Computed values

Task: estimate the PBEsol result for SmPt2Zn2 (P4/mmm).
Answer: spin polarisation near the Fermi level 84.27 %

Task: estimate the r2SCAN result for WMoRuCo$_{5}$ (C2) (uniaxial strain ε = -2.4% along [010]).
Answer: density of states within about 0.4 eV of the Fermi level 0.843 states/eV per atom, energy relative to the unstrained cell 9.363 meV/atom and uniaxial stress, positive in tension -10.75 GPa

Q: What does PBEsol give for Mg3Hg3Se5Te (P3m1) (on the lattice of Cd3Hg3Se5Te)?
A: The shear modulus (Hill average) is 14.41 GPa, the Young's modulus (Hill average) is 38.60 GPa, the elastic constant C11 is 64.90 GPa, the elastic constant C12 is 31.72 GPa, the elastic constant C13 is 25.46 GPa and the elastic constant C33 is 65.63 GPa.

Task: estimate the PBEsol result for TaIrSi (Pnma).
Answer: energy of formation -0.86 eV per atom

Task: estimate the HSE06 result for rhombohedral AgBiSe$_{2}$ (external pressure of 3 GPa).
Answer: onset of strong absorption (10 per μm) 1.921 eV, reflectance at 589 nm 48.27 %, refractive index at 589 nm 5.388, extinction coefficient at 589 nm 0.926, refractive index at 193 nm 0.994 and extinction coefficient at 193 nm 1.617

Q: What does LDA give for Ca$_{3}$P$_{2}$ (P6$_{3}$/mmc)?
A: The mean electron mass is 0.26 electron masses.

Q: What does r2SCAN give for LaY$_{2}$ScP$_{4}$ (Imma) (Imma ordered phase, 62% dissimilar pairs)?
A: The volume is 23.3 Å³ per atom.

Task: estimate the HSE06 result for an isolated sheet of B$_{2}$NP.
Answer: calculated band gap 2.81 eV

Task: estimate the DD-r2SCANH result for K4Au2PBi (Amm2) (-2% uniaxial strain along [100]).
Answer: calculated band gap 1.79 eV

Task: estimate the PBEsol result for CrNi$_{3}$ (Pmmm) ((001) plane strained biaxially by +1.5%, remaining dimensions unchanged).
Answer: mean distance to the nearest neighbour 2.424 Å, shortest distance from Ni to its first shell of neighbours 2.412 Å and longest distance from Ni to its first shell of neighbours 2.497 Å

Q: What does PET-OMat-S (machine-learned potential) give for ordered Cd$_{0.5}$Zn$_{0.5}$Te (R3m) (-1% isotropic strain within the (0001) plane)?
A: The volume is 32.4 Å³ per atom.

Task: estimate the PBEsol result for AgAlS$_{2}$ (Pna2$_{1}$) (uniaxial strain ε = -1.5% along [001]).
Answer: hole mass (harmonic mean over directions) 0.815 m_e, energy relative to the unstrained cell 1.293 meV/atom and uniaxial stress, positive in tension -1.309 GPa

Q: What does PBEsol give for Al$_{2}$SSe$_{2}$ (I4$_{1}$md) (uniaxial strain ε = -2.4% along [110])?
A: The calculated smallest direct gap is 2.454 eV.

Q: What does LDA give for Cs$_{2}$NaNbOF$_{5}$ (I4mm) (uniaxial strain ε = -0.5% along [110])?
A: The calculated band gap is 0.00 eV.

Task: estimate the r2SCAN result for NiPtBi$_{3}$ (P2$_{1}$/m) (uniaxial strain ε = +0.75% along [001]).
Answer: volume 23.5 Å³ per atom

Q: What does BEEF-vdW give for Cs$_{2}$ZnSi (Cmcm) (-1% isotropic strain within the (001) plane)?
A: The mean electron mass is 0.60 electron masses.

Q: What does HSE06 give for K$_{2}$ZrTiO$_{6}$ (Cm) (uniaxial strain ε = -0.8% along [100])?
A: The calculated band gap is 3.87 eV.

Q: What does HSE06 give for Rb$_{2}$LiCrI$_{6}$ (P$\bar{3}$m1) (-0.75% isotropic strain within the (0001) plane)?
A: The largest spin moment on one atom is 3.160 μB.

Task: estimate the OFR2 result for Cr$_{4}$Ga (I4/m).
Answer: energy of formation 0.01 eV per atom

Q: What does HSE06 give for Be$_{2}$HgZnTeSe$_{3}$ (Cm) ((001) plane strained biaxially by +1.6%, remaining dimensions unchanged)?
A: The calculated band gap is 1.40 eV.

Task: estimate the PBEsol+D3(BJ) result for orthorhombic BeSiN$_{2}$ (Pna2$_{1}$) (remark: doubtful: it includes the strain energy of another functional's geometry).
Answer: energy of formation -1.38 eV per atom

Task: estimate the PET-MAD-S 1.6 (machine-learned potential) result for Sc2Ru6C (Fm-3m).
Answer: lowest optical phonon at the zone centre (negative if imaginary) 77.45 cm⁻¹

Task: estimate the PBEsol result for HfNb11 (Immm).
Answer: volume 17.7 Å³ per atom

Task: estimate the r2SCAN result for FeSe (P63/mmc) (remark: doubtful: it relaxed to a cell whose proportions differ from the given one's by over 8%).
Answer: volume 18.2 Å³ per atom
Experimentally, it has a volume of 17.02 Å³/atom (diffraction).

Task: estimate the HSE06 result for BaYb$_{2}$NiO$_{5}$ (Immm) (remark: 4f moments left out).
Answer: net moment 0.22 μB per atom

Q: What does rMS-RPBEl give for UPSe (P4/nmm) (uniaxial strain ε = +0.8% along [001])?
A: The calculated band gap is 0.00 eV.

Task: estimate the LDA result for Bi$_{2}$RuAlO$_{6}$ (R$\bar{3}$).
Answer: net moment 0.10 μB per atom

Q: What does HSE06+D3(BJ) give for RuO$_{4}$ (C2/c)?
A: The calculated band gap is 3.50 eV.

Q: What does GAM give for Hf$_{2}$ZrSiSe$_{8}$ (P$\bar{4}$2m)?
A: The volume is 23.7 Å³ per atom.

Task: estimate the PBEsol result for MnBeZn$_{2}$S$_{4}$ (I$\bar{4}$2m) (at the lattice parameters of MgBeZn$_{2}$S$_{4}$).
Answer: net moment 0.62 μB per atom

Q: What does GAM give for Nb$_{4}$VCu$_{5}$ (P4/mmm)?
A: The volume is 14.9 Å³ per atom.

Task: estimate the r2SCAN result for BaCuZn2 (Cmcm) (+0.75% uniaxial strain along [100]).
Answer: volume 22.8 Å³ per atom